rock salt lithium chloride [Fm-3m], uniaxial [111] strain of -2% | r2SCAN meta-GGA | ρ: 2.126 g/cc | ⟨ε$_{⊥}$⟩: 0.432 %; vs observed: unstrained LiCl (cubic, Fm-3m): density 2.07 g/cm³ (298 K)
WZ indium monophosphide | GGA-PBE | ρ: 4.595 g/cc | average nearest-neighbor distance: 2.575 Å | lattice parameter along the a axis: 4.201 Å | c-axis lattice parameter: 6.894 Å | mean P-site bond distance (CN = 4): 2.577 Å; vs observed: InP (F-43m): density 4.78 g/cm³ (single crystal, 298 K); InP (P63mc): a = 4.142, c = 6.801 Å (nanostructure, X-ray diffraction)